Computed values

crystal  space group  case  theory  remark  work function [eV]  expt.
MnP-type chromium phosphide  Pnma, no. 62  (010) face, 7.5-Å-thick slab  DFT-r2SCAN  doubtful  4.58  -
YIn2N3  Immm  (001) surface, 10.0 Å film  DFT-PBE  -  4.90  -
Rh5 Ru1  C2/m, no. 12  (100) face, 17.0-Å-thick slab  DFT-PBE  -  4.97  -
α-Sr2VO4  I4/mmm, no. 139  (001) face, 19.2-Å-thick slab  revPBE  -  1.29  -
Mo1 Si6 W2  C222, no. 21  (001) face, 19.9-Å-thick slab  DFT-PBE  -  4.24  -
rock-salt TaC  Fm-3m  (001) surface, 17.9 Å film  DFT-r2SCAN  -  3.54  work function 4.3 eV ((001) face, experiment quoted from Aizawa)
Cu2Sb (dicopper antimonide)  -  slab model of the (001) surface, approximately 12 Å thick, with Ge on the outermost Sb sites  DFT-PBEsol  -  4.51  -
TaNbCN  Imm2  (100) surface, 4.5 Å film  DFT-PBE  -  4.02  -
K2NiF4-type Ba2RuO4  I4/mmm  (001) surface, 20.0 Å film  DFT-PBEsol  -  2.07  -
Ge1 Si5 Ta3  C2, no. 5  (001) face, 13.2-Å-thick slab  DFT-PBEsol  -  4.29  -
Cd1 Mg5 O6  C2/m, no. 12  (100) face, 4.6-Å-thick slab  DFT-PBE  -  3.84  -
Nb1 Se4 W1  -  nanosheet  DFT-PBEsol  -  5.41  -